First-principles data

formula	symmetry	case	theory	remark	result	experiment
cubic BAs	F4̄3m	-	PET-OMat-S+D3(BJ) (machine-learned potential)	-	volume 13.6 Å³ per atom	volume = 13.63 Å³/atom (diffraction)
WRu₂Ag	Fm3̄m	-	PET-MAD-S 1.6 (machine-learned potential)	without LO-TO splitting	highest zone-center phonon 215 cm⁻¹	-
TiNbSi	P3m1	-	r2SCAN	-	volume 17.4 Å³ per atom	-
ordered Ge₀.₂₅Si₀.₇₅	P3m1	biaxially strained by -0.8% in the (0001) plane	GFN1-xTB (tight binding)	-	hole mass (harmonic mean over directions) 0.324 m_e; energy relative to the unstrained cell 1.657 meV/atom; mean in-plane stress, positive in tension -1.475 GPa	-
bcc Li	-	biaxially strained by -1.6% in the (001) plane	MEAM (force field)	-	volume 21.7 Å³ per atom	unstrained Li (Im-3m): volume = 21.61 Å³/atom (293 K, diffraction)
WMoAgAl₅	P4/mmm	-	EAM (force field)	without LO-TO splitting	highest zone-center phonon 269 cm⁻¹	-
NiAs-type SnCu	P6₃/mmc	at a pressure of 4 GPa	SevenNet-l3i5 (machine-learned potential)	-	volume 18.4 Å³ per atom	SnCu (P63/mmc) at ambient pressure: volume = 19.33 Å³/atom (diffraction)
YNi₂P₂	I4/mmm	-	PBEsol	-	phonon-limited resistivity at 300 K 16.0 μΩ cm	-
LaZn	Pm3̄m	-	PBEsol	-	density of states within about 0.2 eV of the Fermi level 1.012 states/eV per atom; mean Fermi velocity 4.261 10⁵ m/s; shear modulus (Hill average) 26.93 GPa; Young's modulus (Hill average) 69.15 GPa; elastic constant C11 73.71 GPa; elastic constant C12 43.17 GPa	-
Hf₂Pd	I4/mmm	biaxially strained by -1% in the (001) plane	r2SCAN	-	volume 19.2 Å³ per atom	unstrained Hf2Pd (I4/mmm): volume = 19.48 Å³/atom (diffraction)
rock-salt NaBr	Fm-3m	-	LDA	-	shear modulus (Hill average) 14.18 GPa; Young's modulus (Hill average) 36.12 GPa; elastic constant C11 57.67 GPa; elastic constant C12 11.02 GPa; elastic constant C44 10.04 GPa; Poisson's ratio (Hill average) 0.274	shear modulus = 11.71 GPa (rock salt, 300 K, Hill average of single-crystal elastic constants, ultrasonic pulse), Young's modulus = 28 GPa (cubic, polycrystal, 293 K), C11 = 38.7 GPa (rock-salt, single crystal, 293 K), C12 = 10.01 GPa (300 K), C44 = 10.7 GPa (4.2 K), Poisson's ratio = 0.264 (rock salt, 295 K, Hill average of single-crystal elastic constants, ultrasonic pulse)
InAlPSb	P3m1	-	PET-OMAD-S (machine-learned potential)	-	bulk modulus 56 GPa	-